Calculated properties

cubic RuSi$_2$ in Fm-3m
functional: DFT-PBEsol
remark: without LO-TO splitting
top zone-centre optical mode: 270 cm-1

trigonal BaAlGeH in P3m1, -2.25% strain along [0001], no Poisson relaxation
functional: DFT-PBEsol
remark: without LO-TO splitting
top zone-centre optical mode: 1249 cm-1
expt.: unstrained BaAlGeH (P3m1): highest zone-centre phonon = 1250 cm⁻¹ (powder, infrared and inelastic neutron scattering)

cubic Sn$_3$SiC$_4$ in P-43m, -0.5% isotropic strain within the (001) plane
functional: HSE06@PBE
theoretical band gap: 2.34 eV

alpha-AlF$_3$ in R-3c, under 4 GPa pressure
functional: WC
conduction-band effective mass: 0.56 m_e

monoclinic LiFeS$_2$O$_8$ in C2/m
functional: SCAN
magnetization M: 0.42 μ_B/atom

trigonal Hg$_2$SnF$_6$ in P-31m
functional: hybrid DFT (HSE06)
theoretical smallest direct gap: 1.990 eV

CaF2-type NiSi$_2$
functional: GFN1-xTB (tight binding)
volume per atom: 15.0 A^3/atom
expt.: volume = 13.17 Å³/atom (diffraction)

orthorhombic CuTa in Cmcm
functional: DFT (r2SCAN)
remark: doubtful: it includes the strain energy of another functional's geometry
formation enthalpy: 0.13 eV per atom

LaAuIn in P-62m
functional: DFT-PBE
volume per atom: 25.9 A^3/atom
expt.: volume = 24.79 Å³/atom (diffraction)

YSc2Ga2N5 in R-3m
functional: DFT-PBEsol
min. optical phonon freq. at Γ (imag. as negative): 77.22 cm-1
average ε$_∞$: 9.424
polarization-averaged long-wavelength refractive index: 3.070

LaCuO3 in Pm-3m, started as Pm-3m
functional: r2SCAN+D4
remark: doubtful: it includes the strain energy of another functional's geometry
formation enthalpy: -2.33 eV per atom

trigonal GeBi$_3$SbSe$_7$ in P3m1
functional: rev-vdW-DF2
formation enthalpy: -0.35 eV per atom

cubic HfC in Fm-3m, in the unit cell of TaC
functional: PET-OMAD-S (machine-learned potential)
VRH shear modulus G: 211.1 GPa
E$_{Hill}$: 536.5 GPa
C$_{11}$: 845.2 GPa
C$_{12}$: 162.9 GPa
C$_{44}$: 151.5 GPa
expt.: unstrained HfC (B1 NaCl, Fm-3m): C11 = 500 GPa (298 K), C12 = 114 GPa (298 K), C44 = 180 GPa (298 K); unstrained HfC (Fm-3m): shear modulus = 193 GPa (polycrystal, 298 K, C/Hf 0.967, adjusted to zero porosity), Young's modulus = 414 GPa

hexagonal WS$_2$ in P6$_3$/mmc, +3.6% isotropic strain within the (0001) plane
functional: PBE+D3(BJ)
volume per atom: 18.5 A^3/atom
expt.: unstrained WS2 (P63/mmc): volume = 17.68 Å³/atom (diffraction)

tetragonal HgPtAs in P4/nmm, under 1.5 GPa pressure
functional: WC
remark: doubtful
near-Fermi-level density of states (DOS, window half-width ≈ 0.2 eV): 0.461 states/eV per atom

rhombohedral In$_2$Al$_2$AsSb$_3$ in R3m
functional: DFT (r2SCAN)
near-Fermi-level density of states (DOS, window half-width ≈ 0.2 eV): 0.017 states/eV per atom

MnFePtCo in Pmmm, +1% biaxial strain in the (100) plane
functional: rSCAN
remark: doubtful: it relaxed to a cell whose proportions differ from the given one's by over 8%
near-Fermi-level density of states (DOS, window half-width ≈ 0.4 eV): 0.695 states/eV per atom
maximum atom-resolved spin moment: 3.623 μ_B
strain energy per atom: 0.717 meV per atom
average in-plane stress (tensile positive): 0.963 GPa

orthorhombic TaNbAl$_6$ in Cmmm, -2.25% isotropic strain within the (010) plane
functional: MACE-MPA-0 (machine-learned potential)
strain energy per atom: 20.41 meV per atom
average in-plane stress (tensile positive): -9.927 GPa

Ge2SSe in Pmn21
functional: rev-vdW-DF2
theoretical smallest direct gap: 1.074 eV
expt.: Ge2SSe (alloy, Pnma): smallest direct gap = 1.38 eV (polarised absorption and photoreflectance)

hexagonal TaV$_2$C$_3$ in P-6m2
functional: DFT-PBEsol
formation enthalpy: -0.36 eV per atom

monoclinic Sb$_2$Fe$_4$O$_9$ in Cc
functional: PBE+U
formation enthalpy: -1.72 eV per atom

tetragonal ZrWO$_4$ in P4/mmm
functional: DFT-PBEsol
formation enthalpy: -2.50 eV per atom

Ti4WC2N3 in R3m
functional: PET-MAD-S 1.6 (machine-learned potential)
formation enthalpy: -1.31 eV per atom

monoclinic Mn$_2$Rh$_2$SbIn$_3$ in Pm
functional: RPBE
magnetization M: 0.00 μ_B/atom